First-principles data

HSEsol run on rock-salt CZr (Fm-3m), -1% [111] uniaxial strain finished: calculated band gap = 0.00 eV
AM05 run on BiLaLi2Te4 (P2/m) finished: electron effective mass = 0.26 electron masses
DFT (LDA) run on Pd3Zn (Pm-3m), +1.5% (001) biaxial strain finished: volume = 13.9 Å³ per atom
DFT-r2SCAN run on ordered Cd0.25Hg0.75Te (P-43m) finished: mean lattice thermal conductivity at 300 K = 0.878 W/(m K), mean lattice thermal conductivity at 300 K with a single isotope of each element = 0.879 W/(m K)
r2SCAN+SOC run on FeMgPt2 (P4/mmm) finished: magnetic moment = 0.93 μB per atom
DFT-r2SCAN run on wurtzite MnO (remark: not the ground state) finished: density of states within about 0.2 eV of the Fermi level = 0.045 states/eV per atom, spin polarisation near the Fermi level = 100 %, largest spin moment on one atom = 4.252 μB; vs experimental value: MnO (phase not stated): ordered moment 4.58 μB (for Mn, type-II antiferromagnetic phase)
DFT-r2SCAN run on B19 TiPt (Pmma), +3.38% shear strain between [100] and [010] finished: mean distance to the nearest neighbour = 2.701 Å, shortest distance from Ti to its first shell of neighbours = 2.701 Å, longest distance from Ti to its first shell of neighbours = 3.000 Å
DFT-r2SCAN run on GeLaPtY (Amm2) finished: electron-phonon coupling constant λ = 0.288, electrons' mean free path at 300 K = 8.251 nm
DFT-PBEsol run on HgSe6Sn5 (C2/m) finished: elastic Debye temperature = 185.2 K
DFT-r2SCAN run on NbN (I41md), +1.2% biaxial strain in the (001) plane finished: energy relative to the unstrained cell = 7.434 meV/atom, mean in-plane stress, positive in tension = 9.239 GPa
DFT-r2SCAN run on Ca2AuBi (Fm-3m) finished: calculated band gap = 0.23 eV
DD-r2SCANH run on scheelite-type O4ScV, (001) biaxial strain, ε_∥ = +1.5%, ε_⊥ = 0 finished: calculated band gap = 4.36 eV; vs experimental value: unstrained O4ScV (I41/amd): optical gap 3.49 eV (77 K, lowest band of the luminescence excitation spectrum)
r2SCAN+D3(BJ) run on MgTl2O2 (R-3m) finished: formation energy = -1.55 eV per atom
DFT-r2SCAN run on SeSnTe (Pmn2_1) finished: volume = 31.9 Å³ per atom
HSE06+BSE run on LaO6Ra2Sb (R-3), -0.75% [11-20] uniaxial strain finished: refractive index at 589 nm with excitons = 2.127
DFT-PBEsol run on Pd2Ta3Zn (P4mm) (remark: without LO-TO splitting) finished: highest zone-center phonon = 215 cm⁻¹